Calculated properties

Q: What does MS-PBEl give for RbCdTlCl6 [P312]?
A: The volume is 34.7 Å3/atom.

Task: estimate the r²SCAN+D3(BJ) result for P1 Si1 [R-3m] (+2% biaxial strain in the (0001) plane).
Answer: elastic strain energy 10.54 meV/atom and average in-plane stress (tensile positive) 4.096 GPa

Q: What does LDA give for Ag2 Ca1 Ga1 [R-3m]?
A: The formation energy from the elements is -0.28 eV per atom.

Q: What does vdW-DF-cx give for O6 Si1 Sn2 Zr1 [R3]?
A: The hole effective mass (harmonic mean over directions) is 0.479 m₀.

Q: What does r2SCAN give for Ca1 La1 Lu1 Zn1 [I4/mmm]?
A: The density of states N(E) averaged over approximately E_F ± 0.2 eV is 0.966 states/eV per atom, the G_VRH is 22.22 GPa, the E_VRH is 54.28 GPa, the second-order elastic constant C11 is 66.79 GPa, the second-order elastic constant C12 is 22.42 GPa and the second-order elastic constant C13 is 18.20 GPa.

Q: What does PBEsol give for CdB2GeO6 [R-3] (remark: without LO-TO splitting)?
A: The top zone-centre optical mode is 1229 cm^-1.

Q: What does GW (G₀W₀@HSE06) give for ordered Rb0.5Na0.5ZnSb [P-3m1]?
A: The calculated band-gap energy is 1.51 eV.

Q: What does r2SCAN give for Ba3 S6 Sn1 Sr2 [C2] (remark: doubtful)?
A: The electron effective mass m* is 0.48 m₀.

Q: What does MACE-MPA-0 (machine-learned potential) give for Al5 Co1 [P4/mmm] (remark: without LO-TO splitting)?
A: The top zone-centre optical mode is 282 cm^-1.

Q: What does PBEsol give for Al3 Ca3 Cu1 Ge2 [P-62m]?
A: The incompressibility is 65 GPa.

Task: estimate the PBEsol result for FeGa [Pm-3m] (remark: without LO-TO splitting).
Answer: top zone-centre optical mode 264 cm^-1

Task: estimate the HSE06 result for TiPtCu [P4/nmm].
Answer: volume 14.6 Å3/atom

Q: What does PBEsol give for Cr3Si-type V3Ni?
A: The electron-phonon interaction constant lambda is 0.784 and the 300 K electron mean free path is 1.604 nm.

Task: estimate the OFR2 result for Ag1 Cl4 Li3 [I-42m].
Answer: volume 21.0 Å3/atom

Q: What does r2SCAN give for Mg2 Sc1 Y3 [P4/mmm] (+3% uniaxial strain along [100], other dimensions held)?
A: The lowest optical phonon frequency at Γ (imaginary shown as negative) is 73.30 cm^-1.

Q: What does PBEsol give for Pt1 S10 Sn2 Ti2 [P-3m1] (remark: doubtful: the gap is so narrow that the bands may be inverted)?
A: The hole effective mass (harmonic mean over directions) is 1.212 m₀.

Q: What does HSE06 give for LiScSTe [P3m1]?
A: The calculated band-gap energy is 1.79 eV.

Q: What does r2SCAN give for Mg1 Ni3 S4 [P-43m] (+1.5% shear strain between [001] and [110]) (remark: without LO-TO splitting)?
A: The top zone-centre optical mode is 466 cm^-1.

Q: What does r2SCAN give for ideal β-cristobalite GeO2?
A: The volume is 20.7 Å3/atom.
Experiment gives GeO2 (P42/mnm) a volume of 9.21 Å³/atom (diffraction).

Task: estimate the PBEsol result for In1 Lu2 S1 [R-3m].
Answer: formation energy from the elements -1.20 eV per atom

Q: What does HSE06 give for Bi4 Gd4 Pd3 Pt1 [P-43m]?
A: The formation energy from the elements is -1.16 eV per atom.

Q: What does HSE12s give for B2 CoSi (-0.5% uniaxial strain along [001])?
A: The density of states N(E) averaged over approximately E_F ± 0.2 eV is 0.116 states/eV per atom, the spin polarization ratio near the Fermi energy is 37.15 %, the highest spin moment of any atom is 1.193 Bohr magnetons, the elastic strain energy is 0.104 meV/atom and the uniaxial stress (tension positive) is -0.852 GPa.

Task: estimate the r2SCAN result for Lu2 S1 [P4/nmm].
Answer: density of states N(E) averaged over approximately E_F ± 0.2 eV 0.541 states/eV per atom, ħω_p (directional average) 3.033 eV, unscreened plasma energy in the basal plane 2.944 eV, c-axis Drude plasma frequency 3.204 eV, orientationally averaged ρλ figure of merit 23.20 10⁻¹⁶ Ω m² and bulk resistivity × MFP, basal plane 24.85 10⁻¹⁶ Ω m²

Q: What does rVV10 give for Nb5Zn [P-62m]?
A: The density of states N(E) averaged over approximately E_F ± 0.2 eV is 1.288 states/eV per atom.